DFT results

Within EV93, K2ZnPbO4 (P2/m, monoclinic) is found to have an average electron effective mass of 0.40 mₑ.
Within HSE06 hybrid DFT, Ca2CoPt3 (R-3m, rhombohedral) (remark: not the ground state) is found to have an isotropic aggregate VS of 2.215 km/s and a θD^el of 279.6 K.
Within DFT (PBEsol), HfW2NbSi4 (Pm) is found to have a lowest zone-center optical phonon frequency (negative if imaginary) of 107.1 cm^-1.
SrSc2In3 (P4/mmm, tetragonal) was studied in DFT (PBEsol), where its E_f equals -0.5 eV atom⁻¹.
Within r2SCAN meta-GGA, MgLi2SiTe4 (I-42m, tetragonal) (-1% uniaxial strain along [100]) is found to have a volume of 30 A^3/atom.
Within DFT (PBEsol), ScIn2AlN4 (I-4, tetragonal) is found to have a directional harmonic mean hole mass ⟨1/mh*⟩⁻¹ of 3.524 mₑ, a shear modulus (VRH average) of 58.50 GPa, a Hill Young's modulus EH of 155.7 GPa, a C11 of 195.0 GPa and a C12 of 130.5 GPa.
WMo2Pt (P4/mmm, tetragonal) was studied in AM05, where its calculated VBM–CBM gap equals 0.0 eV.
Within PET-OMat-S (machine-learned potential), WPtRu (P4/nmm) is found to have a B0 of 256 GPa.
Within r2SCAN meta-GGA, rock-salt quicklime (-3% uniaxial strain along [110]) is found to have a volume of 14 A^3/atom. In experiments on unstrained CaO (Fm-3m), the volume is 13.91 Å³/atom (diffraction).
hexagonal vanadium disilicide (+2% biaxial strain in the (11-20) plane) was studied in SCAN, where its volume equals 13 A^3/atom. As measured, unstrained VSi2 (P6422) has a volume of 12.82 Å³/atom (diffraction).
MgHgS2 (P-4m2, tetragonal) (-3% uniaxial strain along [100]) was studied in DFT (PBEsol), where its calculated Eg (direct) equals 0.962 eV.
Be2SSe (I-42d) (-0.8% uniaxial strain along [100]) was studied in DFT (PBEsol), where its volume equals 15 A^3/atom.
Within SevenNet-l3i5 (machine-learned potential), Ba2SrPbPt2O6 (Cm, monoclinic) (+0.8% biaxial strain in the (010) plane) (remark: without LO-TO splitting) is found to have a highest optical phonon frequency at Γ of 575 cm^-1.
Within DFT (PBEsol), Be2ZnHgS4 (P-42m) (-0.5% biaxial strain in the (001) plane) is found to have a strain energy per atom of 0.288 meV/atom and an average in-plane stress (σxx + σyy)/2 (tensile > 0) of -0.521 GPa.
Within DFT (PBEsol), ScInGa2N4 (P3m1, trigonal) (at 4.5 GPa) (remark: without LO-TO splitting) is found to have a highest optical phonon frequency at Γ of 700 cm^-1.
La4Ga2Sn3Ge3 (C2, monoclinic) was studied in DFT-LDA (remark: doubtful: it includes the strain energy of another functional's geometry), where its E_f equals -0.6 eV atom⁻¹.
Within DFT-LDA, Li7O2Cl3 (I4/mmm, tetragonal) is found to have a calculated VBM–CBM gap of 4.8 eV.
Within HSE06 hybrid DFT, Ir3Li (P4/mmm, tetragonal) (on the lattice of Ir3Zn) (remark: doubtful) is found to have a D(E) averaged from about 0.2 eV below to about 0.2 eV above EF of 0.573 states/eV per atom.
Within PET-OMat-S (machine-learned potential), Hg2Zn3S2Te3 (R3m, rhombohedral) is found to have a C44 of 15.32 GPa, a polycrystalline Poisson's ratio ν (Hill average) of 0.326, a longitudinal sound speed in the polycrystalline material of 3.301 km/s, an isotropic aggregate VS of 1.677 km/s and a θD^el of 183.4 K.
Ca3SbBr2Cl (P4/mmm) was studied in r2SCAN meta-GGA, where its static relative permittivity equals 19.
Ta3Mo5 (P4mm, tetragonal) was studied in HSE06 hybrid DFT, where its calculated VBM–CBM gap equals 0.0 eV.
Within r2SCAN meta-GGA, zinc tin phosphide (ZnSnP2) (R3m, rhombohedral) (on the lattice of ZnSnAs2) is found to have a mean nearest-neighbour (NN) spacing of 2.514 Å and an avg. NN distance at the P site (4 neighbors) of 2.556 Å.
Within r2SCAN meta-GGA, InGa3N3As (P3m1, trigonal) (remark: without LO-TO splitting) is found to have a highest optical phonon frequency at Γ of 632 cm^-1.
CdHg2SnTe4 (I-4) was studied in CAM-B3LYP, where its calculated VBM–CBM gap equals 3.0 eV.
Within optB88-vdW, Ti3Ru (Cmcm, orthorhombic) is found to have a volume of 16 A^3/atom.
Within r2SCAN meta-GGA, Sc4Co (P-1, triclinic) is found to have a D(E) averaged from about 0.4 eV below to about 0.4 eV above EF of 1.093 states/eV per atom.
Within DFT (PBEsol), CsK3Cl4 (Cmmm, orthorhombic) (+1.5% biaxial strain in the (010) plane) is found to have a lowest zone-center optical phonon frequency (negative if imaginary) of 45.28 cm^-1.
Within DFT (PBEsol), Li2InAlSe4 (I-4, tetragonal) is found to have a calculated VBM–CBM gap of 2.2 eV.
Within SevenNet-0 (machine-learned potential), Mn3Co (Pmmm, orthorhombic) is found to have a lowest zone-center optical phonon frequency (negative if imaginary) of 94.79 cm^-1.
YBiV2O8 (I-4m2) was studied in DSH, where its calculated VBM–CBM gap equals 5.0 eV. Experimentally, Bi0.5Y0.5VO4 (alloy, I41/amd) has a band gap of 2.7 eV (diffuse reflectance onset).
CsRb2Ir3S6 (Cm) (+2% biaxial strain in the (001) plane) was studied in HSE06 hybrid DFT, where its volume equals 22 A^3/atom.
NdNi4Ag (F-43m) was studied in MACE-MPA-0 (machine-learned potential), where its lowest zone-center optical phonon frequency (negative if imaginary) equals 107.4 cm^-1.